DFT results

| crystal | space group | method | remark | result | measured |
|---|---|---|---|---|---|
| Fe2Pd3 | Cmcm | r2SCAN | - | max. atomic moment 3.42 Bohr magnetons; saturation magnetisation μ_0M_s 1.24 T; magnitude of the spin polarization at the Fermi level 49 %; energy of the lowest non-ferromagnetic order relative to the ferromagnetic state 42 meV per magnetic atom | - |
| NiMgO2 | Fd-3m | r²SCAN+U | - | max. atomic moment 1.70 Bohr magnetons; saturation magnetisation μ_0M_s 0.63 T; energy of the lowest non-ferromagnetic order relative to the ferromagnetic state 1 meV per magnetic atom | - |
| Ta2TiO6 | P42/mnm | r2SCAN | - | max. atomic moment 0.90 Bohr magnetons; saturation magnetisation μ_0M_s 0.00 T; energy of the lowest non-ferromagnetic order relative to the ferromagnetic state -33 meV per magnetic atom | - |
| TiTe (titanium monotelluride) | P63/mmc | r²SCAN+rVV10 | - | max. atomic moment 1.29 Bohr magnetons; saturation magnetisation μ_0M_s 0.00 T; magnitude of the spin polarization at the Fermi level 0.00 %; energy of the lowest non-ferromagnetic order relative to the ferromagnetic state -92 meV per magnetic atom | - |
| MoO5P | Cc | r²SCAN+U | - | max. atomic moment 0.43 Bohr magnetons; saturation magnetisation μ_0M_s 0.00 T; energy of the lowest non-ferromagnetic order relative to the ferromagnetic state -6 meV per magnetic atom | - |
| ScGdN2 | R-3m | r2SCAN | the magnetic order is undecided | max. atomic moment 6.90 Bohr magnetons; saturation magnetisation μ_0M_s 1.53 T; energy of the lowest non-ferromagnetic order relative to the ferromagnetic state 1 meV per magnetic atom | - |
| Mn2Pb7Si6O21 | R3c | r2SCAN | - | max. atomic moment 4.31 Bohr magnetons; saturation magnetisation μ_0M_s 0.00 T; energy of the lowest non-ferromagnetic order relative to the ferromagnetic state -3 meV per magnetic atom | - |
| OsMn3W2 | P63/mmc | r2SCAN | - | max. atomic moment 2.53 Bohr magnetons; saturation magnetisation μ_0M_s 0.00 T; magnitude of the spin polarization at the Fermi level 0.00 %; energy of the lowest non-ferromagnetic order relative to the ferromagnetic state -184 meV per magnetic atom | - |
| Pt2PdMnO6 | P1 | r²SCAN+U | - | max. atomic moment 3.99 Bohr magnetons; saturation magnetisation μ_0M_s 0.49 T | - |
| Cs2Ni2Se3O12 | P213 | r²SCAN+U | - | max. atomic moment 1.74 Bohr magnetons; saturation magnetisation μ_0M_s 0.00 T; energy of the lowest non-ferromagnetic order relative to the ferromagnetic state -5 meV per magnetic atom | - |
| V2P2O7 | C2/c | r²SCAN+U | - | max. atomic moment 2.27 Bohr magnetons; saturation magnetisation μ_0M_s 0.00 T; energy of the lowest non-ferromagnetic order relative to the ferromagnetic state -26 meV per magnetic atom | - |
| VGaPd2O4 | R-3m | r2SCAN | - | max. atomic moment 1.33 Bohr magnetons; saturation magnetisation μ_0M_s 0.00 T; magnitude of the spin polarization at the Fermi level 0.00 %; energy of the lowest non-ferromagnetic order relative to the ferromagnetic state -63 meV per magnetic atom | - |
| Ca5AsS4 | I4/m | r²SCAN+rVV10 | - | max. atomic moment 0.43 Bohr magnetons; saturation magnetisation μ_0M_s 0.05 T; magnitude of the spin polarization at the Fermi level 89 %; energy of the lowest non-ferromagnetic order relative to the ferromagnetic state 9 meV per magnetic atom | - |
| Lu4GeMo3O14 | R3 | r²SCAN+U | - | max. atomic moment 1.09 Bohr magnetons; saturation magnetisation μ_0M_s 0.00 T; energy of the lowest non-ferromagnetic order relative to the ferromagnetic state -7 meV per magnetic atom | - |
| KO2 (potassium superoxide) | Cmce | HSE06+D3 | the magnetic order is undecided | max. atomic moment 0.31 Bohr magnetons; saturation magnetisation μ_0M_s 0.00 T | - |
| Mo2ZnO4 | Imma | r²SCAN+U | - | max. atomic moment 1.73 Bohr magnetons; saturation magnetisation μ_0M_s 0.00 T | - |
| Fe3Te | P4/nmm | r2SCAN | - | max. atomic moment 3.05 Bohr magnetons; saturation magnetisation μ_0M_s 0.99 T; magnitude of the spin polarization at the Fermi level 47 %; energy of the lowest non-ferromagnetic order relative to the ferromagnetic state -10 meV per magnetic atom | - |
| Ti2YSrO6 | Pmn21 | r2SCAN | - | max. atomic moment 0.36 Bohr magnetons; saturation magnetisation μ_0M_s 0.10 T; magnitude of the spin polarization at the Fermi level 98 %; energy of the lowest non-ferromagnetic order relative to the ferromagnetic state 18 meV per magnetic atom | - |
| Ag2Zr | I4/mmm | r2SCAN | - | max. atomic moment 0.37 Bohr magnetons; saturation magnetisation μ_0M_s 0.00 T; magnitude of the spin polarization at the Fermi level 0.00 %; energy of the lowest non-ferromagnetic order relative to the ferromagnetic state -7 meV per magnetic atom | - |
| RuCo | Pmma | r2SCAN | - | max. atomic moment 1.68 Bohr magnetons; saturation magnetisation μ_0M_s 0.00 T; magnitude of the spin polarization at the Fermi level 0.00 %; energy of the lowest non-ferromagnetic order relative to the ferromagnetic state -28 meV per magnetic atom | - |
| Ti3NbCu2 | P4mm | r2SCAN | - | max. atomic moment 0.94 Bohr magnetons; saturation magnetisation μ_0M_s 0.00 T; magnitude of the spin polarization at the Fermi level 0.00 %; energy of the lowest non-ferromagnetic order relative to the ferromagnetic state -27 meV per magnetic atom | - |
| AgCrP2S6 (silver chromium thiophosphate) | P312 | r2SCAN | - | max. atomic moment 2.78 Bohr magnetons; saturation magnetisation μ_0M_s 0.17 T; energy of the lowest non-ferromagnetic order relative to the ferromagnetic state 0.6 meV per magnetic atom | - |
| L10 NiCo | P4/mmm | r2SCAN | - | max. atomic moment 2.00 Bohr magnetons; saturation magnetisation μ_0M_s 1.41 T; magnitude of the spin polarization at the Fermi level 57 %; energy of the lowest non-ferromagnetic order relative to the ferromagnetic state 121 meV per magnetic atom | NiCo (alloy, Fm-3m): saturation moment per atom = 1.235 μB (magnetic induction); NiCo (Fm-3m): ordered moment = 1.8 μB (for Co, neutron diffraction) |
| Cr16O25 | P-3 | r²SCAN+U | - | max. atomic moment 2.42 Bohr magnetons; saturation magnetisation μ_0M_s 0.00 T; energy of the lowest non-ferromagnetic order relative to the ferromagnetic state -41 meV per magnetic atom | - |
| Mn6Sb2S9 | P-31m | r²SCAN+rVV10 | - | max. atomic moment 4.28 Bohr magnetons; saturation magnetisation μ_0M_s 0.00 T; energy of the lowest non-ferromagnetic order relative to the ferromagnetic state -63 meV per magnetic atom | - |
| OsO2Br2 | I4/mmm | r²SCAN+rVV10 | - | max. atomic moment 0.34 Bohr magnetons; saturation magnetisation μ_0M_s 0.00 T; magnitude of the spin polarization at the Fermi level 0.00 %; energy of the lowest non-ferromagnetic order relative to the ferromagnetic state -19 meV per magnetic atom | - |
| Na6Fe3P4O16 | P-1 | r²SCAN+U | - | max. atomic moment 3.52 Bohr magnetons; energy of the lowest non-ferromagnetic order relative to the ferromagnetic state -3 meV per magnetic atom | - |
| 1T-lithium vanadium disulfide | - | r²SCANh | the magnetic order is undecided | max. atomic moment 1.69 Bohr magnetons; saturation magnetisation μ_0M_s 0.00 T; energy of the lowest non-ferromagnetic order relative to the ferromagnetic state -13 meV per magnetic atom | - |
| IrRhCoS4 | Imma | r²SCAN+rVV10 | - | max. atomic moment 2.09 Bohr magnetons; saturation magnetisation μ_0M_s 0.00 T; energy of the lowest non-ferromagnetic order relative to the ferromagnetic state -101 meV per magnetic atom | - |
| NiCu2GeO4 | P2/m | r²SCAN+U | - | max. atomic moment 1.68 Bohr magnetons; saturation magnetisation μ_0M_s 0.00 T; energy of the lowest non-ferromagnetic order relative to the ferromagnetic state -5 meV per magnetic atom | - |
| VGaInO4 | Imma | r2SCAN | - | max. atomic moment 2.14 Bohr magnetons; saturation magnetisation μ_0M_s 0.00 T; magnitude of the spin polarization at the Fermi level 0.00 %; energy of the lowest non-ferromagnetic order relative to the ferromagnetic state -103 meV per magnetic atom | - |
| FeTlLiKF6 | F-43m | r2SCAN | - | max. atomic moment 4.02 Bohr magnetons; saturation magnetisation μ_0M_s 0.00 T; energy of the lowest non-ferromagnetic order relative to the ferromagnetic state -2 meV per magnetic atom | - |